- trigonal AlSiAs in P3m1, No. 156: HSE calculated minimum direct energy gap 0.44 eV, calculated electronic band gap E$_{g}$ with SOC included 0.07 eV
- monoclinic GaSr$_{3}$NaSb$_{2}$Te$_{2}$ in P2$_{1}$/c, No. 14: HSE calculated minimum direct energy gap 1.43 eV, calculated electronic band gap E$_{g}$ with SOC included 1.23 eV
- Ca2La2NiO6(O2) in P21/c: HSEsol calculated minimum direct energy gap 2.92 eV, calculated electronic band gap E$_{g}$ with SOC included 2.86 eV, ρ 5.59 g cm⁻³, decomposition energy ΔE$_{d}$ (compound minus competing phases) 40 meV/atom
- TiRu4Si3 in Im-3m: r²SCAN calculated minimum direct energy gap 0.48 eV
- rhombohedral Cd$_{2}$Ba$_{3}$As$_{2}$S$_{2}$ in R$\bar{3}$m, No. 166: HSE calculated minimum direct energy gap 1.44 eV
- rhombohedral Sc$_{2}$Se$_{3}$ (scandium(III) selenide) in R$\bar{3}$c, No. 167: HSE calculated minimum direct energy gap 2.12 eV, calculated electronic band gap E$_{g}$ with SOC included 1.87 eV [experimental value: Sc2Se3 (Fddd): band gap = 2.13 eV]
- tetragonal LiNaS in P4/nmm, No. 129: HSE calculated minimum direct energy gap 4.21 eV
- hexagonal TlSi$_{3}$As$_{3}$ in P6$_{3}$/m, No. 176: HSE calculated minimum direct energy gap 1.25 eV
- monoclinic ZrMgBr$_{3}$ in C2/m, No. 12: r²SCAN calculated minimum direct energy gap 0.72 eV, calculated electronic band gap E$_{g}$ with SOC included 0.49 eV
- orthorhombic Hg$_{2}$AgTlS$_{4}$ in Pmn2$_{1}$, No. 31: HSE calculated minimum direct energy gap 0.47 eV, calculated electronic band gap E$_{g}$ with SOC included 0.46 eV
- monoclinic ordered Mg$_{0.5}$Zn$_{0.5}$O in P2/m, No. 10: HSE calculated minimum direct energy gap 3.67 eV [experimental value: Mg0.5Zn0.5O (alloy, P63mc): band gap = 4.5 eV (film)]
- monoclinic SnCa$_{4}$Te$_{5}$ in P2$_{1}$/m, No. 11: HSE calculated minimum direct energy gap 1.20 eV, calculated electronic band gap E$_{g}$ with SOC included 1.14 eV